{"formula": "RhPd8", "sg": "I4/mmm", "case": "+2.25% biaxial strain in the (001) plane, other dimensions held", "xc": "PBEsol", "density of states within about 0.2 eV of the Fermi level [states/eV per atom]": 2.280, "energy relative to the unstrained cell [meV/atom]": 19.05, "mean in-plane stress, positive in tension [GPa]": 8.802}
{"formula": "TiPd5Si", "sg": "P4/mmm", "xc": "LDA (VWN)", "density of states within about 0.2 eV of the Fermi level [states/eV per atom]": 0.464}
{"formula": "TaWMo4CuIr", "sg": "Pmm2", "case": "+1% biaxial strain in the (010) plane", "xc": "PBEsol", "remark": "doubtful: the average over energy may be far from the value at the Fermi level itself, and can even change the other way", "density of states within about 0.2 eV of the Fermi level [states/eV per atom]": 1.145}
{"formula": "rhombohedral HgCoS₂", "sg": "R3̄m, #166", "xc": "PBEsol", "density of states within about 0.2 eV of the Fermi level [states/eV per atom]": 0.526, "mean Fermi velocity [10⁵ m/s]": 4.043, "shear modulus (Hill average) [GPa]": 22.82, "Young's modulus (Hill average) [GPa]": 61.99, "elastic constant C11 [GPa]": 130.2, "elastic constant C12 [GPa]": 58.05}
{"formula": "cubic Li₂AgIn", "sg": "F4̄3m, #216", "xc": "PBEsol", "density of states within about 0.2 eV of the Fermi level [states/eV per atom]": 0.319, "mean Fermi velocity [10⁵ m/s]": 10.44}
{"formula": "tetragonal LaNiAs₂", "sg": "P4/nmm, #129", "case": "under biaxial strain of +1% in the (001) plane", "xc": "optB88-vdW", "density of states within about 0.2 eV of the Fermi level [states/eV per atom]": 0.707}
{"formula": "tetragonal PrRuSi", "sg": "P4/nmm, #129", "xc": "r2SCAN", "remark": "4f moments left out", "density of states within about 0.2 eV of the Fermi level [states/eV per atom]": 0.702, "largest spin moment on one atom [μB]": 0.000, "measured": "ordered moment 2.67 μB (for Pr, neutron diffraction)"}
{"formula": "tetragonal Co₃Ni₄", "sg": "I4/mmm, #139", "case": "uniaxial strain ε = +0.8% along [001]", "xc": "r2SCAN", "density of states within about 0.2 eV of the Fermi level [states/eV per atom]": 0.902, "spin polarisation near the Fermi level [%]": -71.96, "largest spin moment on one atom [μB]": 1.917}
{"formula": "cubic MnAu₂Ga", "sg": "Fm3̄m, #225", "case": "at the lattice parameters of MnRh₂Ga", "xc": "AM05", "density of states within about 0.2 eV of the Fermi level [states/eV per atom]": 0.330, "mean Fermi velocity [10⁵ m/s]": 8.527, "spin polarisation near the Fermi level [%]": -10.73, "largest spin moment on one atom [μB]": 3.409}
{"formula": "tetragonal PdPtSi₂", "sg": "P4mm, #99", "case": "uniaxial strain ε = -1% along [100]", "xc": "PBEsol", "density of states within about 0.2 eV of the Fermi level [states/eV per atom]": 0.189, "mean Fermi velocity [10⁵ m/s]": 7.348, "energy relative to the unstrained cell [meV/atom]": 0.473, "uniaxial stress, positive in tension [GPa]": -1.022}
{"formula": "rhombohedral CaCu₄In₂Sn", "sg": "R3̄m, #166", "xc": "SOGGA", "density of states within about 0.2 eV of the Fermi level [states/eV per atom]": 0.391}
{"formula": "orthorhombic RhPd₅", "sg": "Cmmm, #65", "xc": "r2SCAN", "density of states within about 0.2 eV of the Fermi level [states/eV per atom]": 1.953, "shear modulus (Hill average) [GPa]": 54.69, "Young's modulus (Hill average) [GPa]": 150.3, "Poisson's ratio (Hill average)": 0.374, "longitudinal speed of sound in a polycrystal [km/s]": 4.774, "transverse speed of sound in a polycrystal [km/s]": 2.140}